First-principles data

Calculations on Bi2Te3 (R-3m) with MACE-MPA-0+D3(BJ) (machine-learned potential) yield an incompressibility of 40 GPa. As measured, it has a bulk modulus of 32.5 GPa (alpha, rhombohedral tetradymite).

With DFT-PBEsol, we obtain for TaZrC2 (R-3m) an incompressibility of 289 GPa.

With Stillinger-Weber (force field), we obtain for Hg4Se3Te (Cm) an incompressibility of 49 GPa.

Calculations on Sc2InN3 (P-3m1) with SevenNet-0 (machine-learned potential) yield an incompressibility of 175 GPa.

Calculations on Hg6S2Se3Te (P3m1) with PET-MAD-S 1.6 (machine-learned potential) yield an incompressibility of 47 GPa.

Calculations on hexagonal WC (P-6m2) with MACE-MPA-0 (machine-learned potential) yield an incompressibility of 496 GPa. In experiments on it, the bulk modulus is 384 GPa (multi-anvil XRD equation of state).

Calculations on GaBP2 (P-4m2) with SevenNet-0 (machine-learned potential) yield an incompressibility of 98 GPa.

With PET-OMAD-S (machine-learned potential), we obtain for TiNbMo4 (P2/m) an incompressibility of 213 GPa.

Calculations on pyrite-type GeO2 with PET-OMat-S (machine-learned potential) yield an incompressibility of 231 GPa. Experimentally, GeO2 (rutile type, P42/mnm) has a bulk modulus of 250 GPa.

With PET-OMat-S (machine-learned potential), we obtain for RuNi3Cu2Al4 (P3m1) an incompressibility of 137 GPa.

Calculations on Be5Hf (P6/mmm) with PET-OMAD-S (machine-learned potential) yield an incompressibility of 118 GPa.

With SevenNet-l3i5 (machine-learned potential), we obtain for Cu6RuPdN2 (P4/mmm) an incompressibility of 192 GPa.

With SevenNet-0+D3(BJ) (machine-learned potential), we obtain for ZnGa2S2Se2 (Cmm2) an incompressibility of 48 GPa.

Calculations on ZrSi4CGe4 (Imm2) with MACE-MPA-0 (machine-learned potential) yield an incompressibility of 76 GPa.

With PET-OMat-S+D3(BJ) (machine-learned potential), we obtain for V2Sn2S7Se (P3m1) an incompressibility of 38 GPa.

Calculations on PtAgSn2 (P-3m1) with DFT-PBE yield an incompressibility of 79 GPa.

Calculations on LiCrRu2 (Fm-3m) with MACE-MPA-0 (machine-learned potential) yield an incompressibility of 161 GPa.

Calculations on Cr (Im-3m) with DFT (LDA) (remark: doubtful) yield an incompressibility of 314 GPa. In experiments on it, the bulk modulus is 160.2 GPa.

With SevenNet-l3i5 (machine-learned potential), we obtain for Pb2TiZrO6 (P4/mmm) an incompressibility of 163 GPa. In the lab, PbZr0.5Ti0.5O3 (alloy) shows a bulk modulus of 76 GPa (ceramic, sample possibly porous).

Calculations on GaAlP2 (R3m) with DFT (r2SCAN) yield an incompressibility of 90 GPa.

With MACE-MPA-0 (machine-learned potential), we obtain for FeCo2Pt (Pmm2) an incompressibility of 192 GPa.

Calculations on Ag6O2ClI (P4/mmm) with MACE-MPA-0 (machine-learned potential) yield an incompressibility of 63 GPa.

With PBE+D3(BJ), we obtain for HfTiSe4 (P-3m1) (on the lattice of HfTiS4) an incompressibility of 75 GPa.

Calculations on InSb-I with optB88-vdW yield an incompressibility of 38 GPa. When it is measured, the bulk modulus is 47 GPa (zincblende).